First-principles data

According to PET-OMat-S (machine-learned potential), Heusler Co2MnGa (Fm-3m) has a formation energy from the elements of -0.25 eV atom⁻¹. When it is measured, the formation enthalpy is -120 kJ/mol (powder, 298 K, high-temperature direct synthesis calorimetry).
According to hybrid DFT (HSE06), the (11$\bar{2}$0) surface of SSn$_{2}$Te (R$\bar{3}$m) (8.5 Å film) has a theoretical minimum direct band gap of 1.152 eV.
At the r²SCAN+D3(BJ) level, a neutral Se vacancy (site 1 of 3) in W2SSe3 (P-6m2) (36-atom cell, from the pure elements) shows a formation energy of 3.08 eV.
According to DFT-PBE, the (0001) surface of hcp Gd (P6$_{3}$/mmc) (5.8 Å film) has a workfunction of 3.36 eV. Experimentally, it has a work function of 3.3 eV ((0001) face, 295 K, angle-resolved photoemission with synchrotron radiation).